First-principles data

crystal; space group; observed; method; remark; result
perovskite KNiF3; -; a = 4.013 Å (perovskite, 298 K, X-ray powder diffraction); rev-vdW-DF2; -; unit-cell parameter a 4.013 Å
gurimite (Ba3V2O8); -; -; revPBE+D3; the highest polar mode's; TO(Γ) frequency 847 cm-1
layered LiCoO2; -; -; r2SCAN; the highest polar mode's; TO(Γ) frequency 588 cm-1
perovskite KCoF3; Pm-3m; ordered moment 3.3 μB (perovskite, for Co); revPBE+D3; -; spin contribution to the Co magnetic moment 2.51 μB
defect stannite HgIn2Te4; -; -; optB86b-vdW; -; ΔEf -0.24 eV atom⁻¹
wurtz-kesterite Li2ZnSnSe4; -; a = 6.685, b = 7.03 Å (single crystal, 296 K, single-crystal X-ray diffraction, on the paper's own axes); AM05; -; "unit-cell parameter a 6.727 Å; length of lattice vector b 7.062 Å; c-axis lattice parameter 10.747 Å; ∠(a, c) 128.71 °"
β-NbPt3; -; -; OFR2; -; ΔEf -0.71 eV atom⁻¹
Tl6SeI4; P4/mnc; a = 9.18, c = 9.68 Å; HSE06; -; "unit-cell parameter a 9.470 Å; c-axis lattice parameter 10.021 Å"
α-Cr2O3; -; bulk modulus 232.5 GPa; SCAN; -; incompressibility 239 GPa
phenacite-type Li2WO4; -; volume 13.61 Å³/atom (diffraction); r2SCAN; -; atomic volume 13.6 A^3/atom
rocksalt LaSe; -; formation enthalpy -398.5 kJ/mol (298.15 K, derived from measured atomisation enthalpy, Knudsen effusion mass spectrometry); BEEF-vdW, with its ensemble's spread; -; ΔEf -1.98 eV atom⁻¹
Na2ZnGe2Se6; I4/mcm; -; vdW-DF-cx; -; ΔEf -0.60 eV atom⁻¹
HoAu3; Pmmn; volume 19.13 Å³/atom (diffraction); AM05; -; atomic volume 18.8 A^3/atom
Ca3Fe2Si3O12 garnet; -; shear modulus 90 GPa (andradite garnet), C11 289 GPa (andradite, garnet, single crystal, 298 K, 96 mol% andradite), C12 92 GPa (andradite, garnet, single crystal, 298 K, 96 mol% andradite); r2SCAN; -; "G_iso 86.9 GPa; polycrystalline elastic modulus E 220 GPa; ν_iso 0.263; C11 282 GPa; C12 90.8 GPa; C13 90.8 GPa"
NaCl-type CsF; -; static permittivity 7.27 (4.2 K); r2SCAN; -; low-frequency dielectric constant 8.2
WCl4; C2/m; a = 11.782, b = 6.475, c = 8.062 Å (single crystal, single-crystal X-ray diffraction, on the paper's own axes); SCAN; -; "unit-cell parameter a 12.112 Å; length of lattice vector b 6.441 Å; c-axis lattice parameter 8.192 Å; ∠(a, c) 130.88 °"
Ba2YCu4O8; Cmmm; volume 13.47 Å³/atom (diffraction); HSE06+D3; -; atomic volume 13.2 A^3/atom
NaMnF3; Pnma; -; revPBE; -; ΔEf -2.46 eV atom⁻¹
Lu5Ge3; P63/mcm; a = 8.24, c = 6.17 Å (hexagonal); vdW-DF3-opt2; -; "unit-cell parameter a 8.225 Å; c-axis lattice parameter 6.152 Å"
nantokite (CuCl); -; a = 5.406 Å (γ, cubic, 298 K); r2SCAN; -; unit-cell parameter a 5.365 Å
chalcopyrite CuGaSe2; I-42d; formation enthalpy -316.6 kJ/mol; r2SCAN+D4; -; ΔEf -0.56 eV atom⁻¹
NbN; Fm-3m; volume 10.52 Å³/atom (diffraction); revPBE+D3; -; atomic volume 10.4 A^3/atom
DyCuGe; P63mc; -; HSE06; -; ΔEf -0.78 eV atom⁻¹
Be3Al2Si6O18; P6/mcc; bulk modulus 176 GPa (beryl, single crystal, 298 K, adiabatic); AM05; -; incompressibility 174 GPa